{"formula": "Cu2Mg11Zn15Te27", "sg": "R3m", "xc": "DFT-r2SCAN", "calculated band gap [eV]": 1.3}
{"formula": "Li5BiTe", "sg": "P63/mmc", "xc": "r²SCAN+D4", "density [g/cm³]": 4.03}
{"formula": "ScFeSi2", "sg": "Pbam", "xc": "DFT-r2SCAN", "shear modulus [GPa]": 97, "Young's modulus [GPa]": 230}
{"formula": "Sc2TeSe2", "sg": "Imm2", "xc": "r²SCAN+rVV10", "volume [Å³ per atom]": 26}
{"formula": "NiPd4Al", "sg": "Cmmm", "xc": "DFT-r2SCAN", "largest atomic moment [μB]": 0.89, "magnetisation [T]": 0.00, "size of the spin polarisation at Fermi level [%]": 0.00, "lead of parallel spins over the best other order [meV per magnetic atom]": -11}
{"formula": "NiAs-type VTe", "sg": "P63/mmc", "case": "ion: H, by: interstitial, charge: 0, directions: 1", "xc": "a learned potential (on structures that it relaxed and DFT didn't)", "migration barrier for interstitial H in a neutral cell along the easiest path, by a learned potential [eV]": 0.46}
{"formula": "K2PtTe3(131) surface", "sg": "C2/m", "xc": "r²SCAN+rVV10", "surface energy [J/m²]": 0.3}
{"formula": "kesterite-type CZGSe", "xc": "DFT-HSE06", "calculated band gap [eV]": 1.1, "lab value": "band gap 1.38 eV (powder, diffuse reflectance)"}
{"formula": "CaAl3BO7", "sg": "C2", "xc": "DFT-HSE06", "calculated band gap [eV]": 6.0}
{"formula": "Ge2MoO6", "sg": "C2/m", "xc": "DFT-HSE06", "calculated least direct gap [eV]": 1.85}
{"formula": "ScCrV3MoO9", "sg": "P-3", "xc": "DFT-HSE06", "volume [Å³ per atom]": 10}
{"formula": "B4AsP3", "sg": "P-43m", "case": "H interstitial", "xc": "r²SCAN+rVV10", "volume that one added H atom takes up [Å³]": 7.6, "change of the cell's net moment with one H atom added [μB]": 0.97}